DFT results

Compound & Space group & System & Theory & Remark & Result & lab value \\
\hline
orthorhombic BaTa6O16 & #38 & Se incorporated on the O sublattice (site 4 of 10), 1 of 32 replaced & HSE06 & - & calculated largest gap near EF 2.839 eV; calculated HOMO-LUMO energy gap ΔEHL 2.839 eV & - \\
tetragonal dilithium peroxide & #136 & neutral Li vacancy, supercell of 32 atoms & HSE06 & - & calculated largest gap near EF 3.820 eV; calculated HOMO-LUMO energy gap ΔEHL 1.329 eV; total spin moment ms of the cell 1 Bohr magnetons; largest on-site spin moment 0.346 Bohr magnetons & undoped LiO (P63/mmc): optical gap = 3.0 eV (powder, 295 K, UV/Vis diffuse reflectance) \\
trigonal In2Ga4P5As & #156 & - & revPBE0 & - & calculated largest gap near EF 2.335 eV; calculated HOMO-LUMO energy gap ΔEHL 2.335 eV & - \\
monoclinic MgCdZnS3 & #8 & neutral S vacancy (next to 1 Cd, 2 Mg and 1 Zn), supercell of 36 atoms & HSE06 & - & calculated largest gap near EF 2.809 eV; calculated HOMO-LUMO energy gap ΔEHL 2.809 eV & - \\
chalcopyrite zinc germanium diphosphide & - & Ni incorporated on the Zn sublattice, 1 of 8 replaced & HSE06 & - & calculated largest gap near EF 1.131 eV; calculated HOMO-LUMO energy gap ΔEHL 0.000 eV & undoped ZnGeP2 (I-42d): band gap = 2.2 eV \\
monoclinic Cs2GeSb2 & #15 & - & r2SCAN & - & calculated largest gap near EF 0.681 eV; calculated HOMO-LUMO energy gap ΔEHL 0.681 eV & - \\
NaCaClBr2 & Cmcm & Te substituting for Br, 1 in 12 & HSE06+SOC & - & calculated largest gap near EF 2.291 eV; calculated HOMO-LUMO energy gap ΔEHL 1.943 eV; total spin moment ms of the cell 0.905 Bohr magnetons; largest on-site spin moment 0.524 Bohr magnetons; maximum absolute local orbital moment 0.052 Bohr magnetons & - \\
monoclinic Ag2In2SeTe3 & #5 & - & HSE06 & - & calculated largest gap near EF 0.966 eV; calculated HOMO-LUMO energy gap ΔEHL 0.966 eV & - \\
monoclinic Pb3Zn2S5 & #8 & neutral antisite S on the Pb sublattice (site 3 of 3), supercell of 30 atoms & r2SCAN & - & calculated largest gap near EF 1.067 eV; calculated HOMO-LUMO energy gap ΔEHL 1.067 eV & - \\
orthorhombic zinc metasilicate & #72 & Se incorporated on the Si sublattice, 1 of 8 replaced & r2SCAN-L & - & calculated largest gap near EF 3.584 eV; calculated HOMO-LUMO energy gap ΔEHL 3.584 eV & - \\
orthorhombic WMo3S2Te6 & #44 & Bi incorporated on the Te sublattice (next to 3 Mo), 1 of 12 replaced & r2SCAN+rVV10 & - & calculated largest gap near EF 0.605 eV; calculated HOMO-LUMO energy gap ΔEHL 0.000 eV & - \\
magnesium aluminium oxide spinel & #227 & Zn incorporated on the Al sublattice, 1 of 16 replaced & PBEsol & - & calculated largest gap near EF 4.502 eV; calculated HOMO-LUMO energy gap ΔEHL 0.000 eV & - \\
La2W3O12 & C2/c & Cr substituting for W (4-fold site), 1 in 6 & HSEsol & - & calculated largest gap near EF 4.312 eV; calculated HOMO-LUMO energy gap ΔEHL 4.312 eV & - \\
monoclinic Ga4Se3S & #12 & neutral Se vacancy (site 2 of 3), supercell of 32 atoms & HSE06+D3(BJ) & - & calculated largest gap near EF 0.948 eV; calculated HOMO-LUMO energy gap ΔEHL 0.948 eV & - \\
tetragonal Sr8AuP5 & #82 & As incorporated on the P sublattice (site 2 of 2), 1 of 10 replaced & B1WC & - & calculated largest gap near EF 1.914 eV; calculated HOMO-LUMO energy gap ΔEHL 1.914 eV & - \\
johachidolite (CaAlB3O7) & - & neutral B vacancy (site 1 of 2), supercell of 48 atoms & PBEsol & - & calculated largest gap near EF 4.764 eV; calculated HOMO-LUMO energy gap ΔEHL 0.169 eV & - \\
YAP (yttrium monoaluminate) & - & La incorporated on the Y sublattice, 1 of 8 replaced & PBEsol & - & calculated largest gap near EF 5.396 eV; calculated HOMO-LUMO energy gap ΔEHL 5.396 eV & - \\
In2GaAl5N8 & Cm & Y substituting for In (site 1 of 2), 1 in 4 & evGW0@PBEsol & - & calculated largest gap near EF 3.381 eV; calculated HOMO-LUMO energy gap ΔEHL 3.381 eV & - \\
RbGaCr2O8 & C2/m & K substituting for Rb, 1 in 4 & HISS & - & calculated largest gap near EF 4.377 eV; calculated HOMO-LUMO energy gap ΔEHL 4.377 eV & - \\
tetragonal CdZn4O5 & #119 & - & HSE06 & - & calculated largest gap near EF 1.904 eV; calculated HOMO-LUMO energy gap ΔEHL 1.904 eV & - \\
AgNCO & P21/m & Ta substituting for Ag, 1 in 8 & HSE06+D3(BJ) & doubtful & calculated largest gap near EF 1.094 eV & - \\
H2MnOCl2 & Pnma & P substituting for O, 25% P & HSE06 & doubtful: the moment doesn't fit the electron count, so bands are partly filled on this k-mesh & calculated largest gap near EF 1.061 eV; calculated HOMO-LUMO energy gap ΔEHL 0.000 eV; total spin moment ms of the cell 19.67 Bohr magnetons; largest on-site spin moment 4.584 Bohr magnetons & - \\
orthorhombic In5Ga3P3As5 & #25 & neutral antisite As on the In sublattice (next to 2 As and 2 P), supercell of 32 atoms & HSE06 & - & calculated largest gap near EF 0.319 eV; calculated HOMO-LUMO energy gap ΔEHL 0.319 eV & - \\
orthorhombic arsenic(II) sulfide & #19 & Se incorporated on the S sublattice (site 1 of 2), 1 of 16 replaced & HSE06+D3(BJ) & - & calculated largest gap near EF 2.457 eV; calculated HOMO-LUMO energy gap ΔEHL 2.457 eV & undoped AsS (realgar, P21/c): band gap = 2.5 eV \\